{"compound": "Ti2V3N2H4", "space_group": "#139", "method": "GGA-PBE", "formation energy [eV/atom]": -0.73}
{"compound": "LaMnNi4", "space_group": "#194", "method": "r²SCAN", "total magnetic moment per atom [μ_B/atom]": 0.85}
{"compound": "Sr3Cu2H9", "space_group": "P-3m1", "method": "GGA-PBEsol", "computed band gap Eg [eV]": 0.00}
{"compound": "RbFeO2", "space_group": "#33", "method": "r2SCAN+U", "density [g/cm^3]": 4.17, "formation energy ΔEcp relative to the most competing phases [meV atom⁻¹]": 7}
{"compound": "HgPtO2", "space_group": "C2/m", "method": "r2SCAN+rVV10", "formation energy [eV/atom]": -0.41}
{"compound": "CaIn2S4", "space_group": "#227", "method": "r²SCAN", "formation energy [eV/atom]": -1.19}
{"compound": "MgVO3", "space_group": "P-1", "method": "GGA-PBE", "density [g/cm^3]": 4.03, "formation energy ΔEcp relative to the most competing phases [meV atom⁻¹]": 66, "cohesive energy per atom [eV/atom]": 5.74, "density of states at the Fermi energy [per eV per atom]": 0.27}
{"compound": "Pb2LuSbO6", "space_group": "#146", "method": "r2SCAN+rVV10", "density [g/cm^3]": 9.58, "formation energy ΔEcp relative to the most competing phases [meV atom⁻¹]": 10, "cohesive energy per atom [eV/atom]": 5.19}
{"compound": "Cs3CrTe3", "space_group": "P63/mcm", "method": "r²SCAN", "remark": "the magnetic order is undecided", "max. atomic moment [Bohr magnetons]": 3.35, "saturation magnetisation μ_0M_s [T]": 0.11, "magnetic energy difference ΔE = E_other − EFM (lowest-energy other order) [meV per magnetic atom]": 0.0}
{"compound": "vacancy-ordered double perovskite Rb2ZrCl6", "method": "GGA-PBE", "cell volume per atom [A^3/atom]": 31.9, "expt.": "volume 29.29 Å³/atom (diffraction)"}
{"compound": "Ba2Al6S11", "space_group": "#1", "method": "r²SCAN", "total magnetic moment per atom [μ_B/atom]": 0.00}
{"compound": "MgNiO3", "space_group": "#148", "system": "no spin", "method": "r²SCAN", "K0 [GPa]": 187}
{"compound": "CsBaCo4As4", "space_group": "#65", "method": "r²SCAN", "cell volume per atom [A^3/atom]": 20.6}
{"compound": "Na3Ba2V2Se8", "space_group": "#81", "method": "r²SCAN", "cell volume per atom [A^3/atom]": 30.1}
{"compound": "Ba2Lu2Hf2O9", "space_group": "#143", "method": "HSE", "total magnetic moment per atom [μ_B/atom]": 0.00}
{"compound": "RaNiMn2O6", "space_group": "#8", "method": "r²SCAN", "density [g/cm^3]": 5.94, "formation energy ΔEcp relative to the most competing phases [meV atom⁻¹]": 13, "cohesive energy per atom [eV/atom]": 5.11}